First-principles data

Within r²SCAN+rVV10, Sn2Zn2TeSSe2 (space group P3m1, trigonal) (P = 6 GPa) is found to have a mean atomic volume of 24.0 Å³/atom. As measured, CdSiO3 (P21/c) has a volume of 12.62 Å³/atom (293 K, diffraction). CdSiO3 (space group Pmma) was studied in rev-vdW-DF2, where its mean atomic volume equals 12.9 Å³/atom. NiPtF6 (space group R-3) was studied in vdW-DF-C09, where its maximum local spin moment equals 1.606 μB. IrRu7 intermetallic (space group Fm-3m, cubic) was studied in HSE06, where its DOS within ~0.2 eV of EF equals 0.654 states/eV per atom. Zn3N2 (space group R-3c) was studied in N12, where its frequency of the lowest Γ-point optical mode (negative values denote imaginary frequencies) equals 92.16 cm^-1. FePdAs (space group P4/nmm) was studied in PET-OMat-S (machine-learned potential), where its formation enthalpy equals -0.23 eV atom⁻¹. anti-CdI2-type Ti2O (space group P-3m1, trigonal) was studied in PBEsol+DMFT, where its max. long-lived d moment (PM state) equals 0.067 μB, its highest instantaneous on-site magnetic moment of the d electrons equals 1.575 μB and its QP mass enhancement equals 1.222. Within r2SCAN, Ta7Rh6 intermetallic (space group R-3m, rhombohedral) is found to have a mean atomic volume of 16.1 Å³/atom.